| compound | space group | system | theory | remark | result | experimental value |
|---|---|---|---|---|---|---|
| In2GaN3 | Cm | - | PBE+D3 | doubtful: the gap is so narrow that the bands may be crossed or inverted | computed band gap 0.12 eV | - |
| NiSnSb2 | R3m | - | DFT (r2SCAN) | - | density of states within about 0.2 eV of the Fermi energy 0.602 states/eV per atom; avg. Fermi velocity vF 5.894 10⁵ m/s | - |
| cinnabar HgTe | - | - | DFT (r2SCAN) | - | cell length c 10.39 angstrom; D_calc 8.317 g/cm³; average distance from each atom to its closest neighbor 2.716 angstrom; shortest Hg nearest-neighbor distance 2.716 angstrom | HgTe (cubic, F-43m): density = 8120 kg/m³ |
| AlN | Fm-3m | +1% biaxial strain parallel to (111) | DFT (r2SCAN) | - | computed lowest direct bandgap 6.225 eV | AlN (F-43m): smallest direct gap = 5.93 eV (film, spectroscopic ellipsometry) |
| Fe2GaO4 | Imma | - | MACE-MPA-0 (machine-learned potential) | - | cell volume per atom 11.3 Å³/atom | - |
| InBN2 | P3m1 | - | PET-OMAD-S (machine-learned potential) | - | ΔEf 0.05 eV/atom | - |
| Au9Ag2CuIn3 | P3m1 | - | rev-vdW-DF2 | - | density of states within about 0.4 eV of the Fermi energy 0.324 states/eV per atom | - |
| GaSbBr6 | - | isolated sheet | DFT-PBE | - | VBM depth below vacuum 6.68 eV | - |
| ordered Hf0.5Zr0.5Se2 | P4/mmm | - | DFT (LDA) | doubtful | density of states within about 0.2 eV of the Fermi energy 0.398 states/eV per atom | - |
| ordered Sc0.5In0.5N | P-6m2 | under uniaxial strain of +2.4% in the [0001] direction | DFT-PBEsol | - | strain energy per atom 4.291 meV/atom; uniaxial normal stress (compression negative) 4.119 GPa | - |
| ordered NbAs0.5P0.5 | Imm2 | - | DFT-PBE | - | density of states within about 0.4 eV of the Fermi energy 0.287 states/eV per atom | - |
| ordered Hf0.5Zr0.5O2 | Cmmm | - | optB86b-vdW | doubtful: it includes the strain energy of another functional's geometry | ΔEf -3.70 eV/atom | - |
| Al2B3N3P2 | Cm | under 10 GPa | DFT (r2SCAN) | - | cell parameter a 9.611 angstrom; b-axis lattice constant 3.016 angstrom; cell length c 7.438 angstrom; D_calc 3.278 g/cm³; average distance from each atom to its closest neighbor 1.691 angstrom; shortest center-to-vertex distance in the Al coordination polyhedron 1.850 angstrom | - |
| Y4AlN5 | R-3m | - | DFT-PBE | - | D_calc 5.573 g/cm³; average distance from each atom to its closest neighbor 2.365 angstrom; cell parameter a 3.380 angstrom; cell length c 40.89 angstrom; average distance from the Y site to its 6 nearest neighbors 2.417 angstrom | - |
| Bi2SeTe2 | - | isolated sheet | DFT-PBEsol | - | computed band gap 0.85 eV | - |
| RbO | P-62m | at the lattice parameters of KO | DFT-PBEsol | without LO-TO splitting | top zone-centre optical mode 938 cm⁻¹ | unstrained RbO (Immm): highest zone-centre phonon = 782 cm⁻¹ (powder, Raman) |
| KAgSiF6 | F-43m | - | DFT-PBEsol | doubtful | reciprocal of the direction-averaged inverse hole effective mass 5.555 m0 | - |
| CuC5N3H4S | P21 | -1% biaxial strain parallel to (001) | r²SCAN+D3(BJ) | doubtful | electron effective mass 6.94 m0 | - |
| ordered Ge0.5Si0.5O2 | C2 | under uniaxial strain of +3% in the [001] direction | GLLB-SC | doubtful | reciprocal of the direction-averaged inverse hole effective mass 3.665 m0 | - |
| KAgH2O2 | Pma2 | - | DFT (LDA) | doubtful: it includes the strain energy of another functional's geometry | ΔEf -1.07 eV/atom | - |
| CsPbBr2Cl | P4/mmm | +2% biaxial strain in the (110) plane | PET-MAD-S 1.6 (machine-learned potential) | without LO-TO splitting | top zone-centre optical mode 96 cm⁻¹ | - |
| GeF2 | Pnma | -1.5% biaxial strain parallel to (001) | PBE+D3(BJ) | - | cell volume per atom 16.1 Å³/atom | unstrained GeF2 (P212121): volume = 16.73 Å³/atom (diffraction) |
| HfGeO4 | C2/m | at the lattice parameters of HfTiO4 | PBE0 | - | computed band gap 5.94 eV | - |
| ordered CdS0.5Se0.5 | P3m1 | - | DFT-PBE | - | computed band gap 0.68 eV | - |
| Sc2GeSiO7 | Cm | +1.6% (001) biaxial strain, out-of-plane dimension fixed | DFT (LDA) | doubtful: it includes the strain energy of another functional's geometry | strain energy per atom 16.86 meV/atom | - |
| ordered ZnSe0.4Te0.6 | C2/m | - | DFT (r2SCAN) | - | D_calc 6.591 g/cm³; average distance from each atom to its closest neighbor 2.654 angstrom; cell parameter a 12.46 angstrom; b-axis lattice constant 5.568 angstrom; cell length c 8.837 angstrom; β (conventional cell) 134.5 deg | - |
| wurtzite MgO | - | strained +1.8% in shear between [1-100] and [0001] | r²SCAN+D4 | - | low-frequency dielectric constant 5.7 | unstrained MgO (phase not stated): static permittivity = 9.65 (298 K, at 100 Hz) |
| GeGa4Te7 | P-3m1 | under uniaxial strain of -2% in the [1-100] direction | rev-vdW-DF2 | doubtful | density of states within about 0.4 eV of the Fermi energy 0.470 states/eV per atom; strain energy per atom 1.107 meV/atom | - |
| ordered HgS0.6Se0.4 | R3m | -1% biaxial strain parallel to (0001) | DFT-PBEsol | - | strain energy per atom 1.518 meV/atom; mean in-plane normal stress in the tension-positive convention -0.873 GPa | - |
| portlandite (CaH2O2) | - | - | GW (G₀W₀@LDA) | - | computed lowest direct bandgap 6.961 eV | - |
| GeC | P3m1 | - | DFT-PBEsol | - | ΔEf 0.36 eV/atom | - |
| Ba3Zr2HfO9 | P4/mmm | - | SevenNet-0 (machine-learned potential) | - | frequency of the lowest Γ-point optical mode (negative values denote imaginary frequencies) 62.22 cm⁻¹ | - |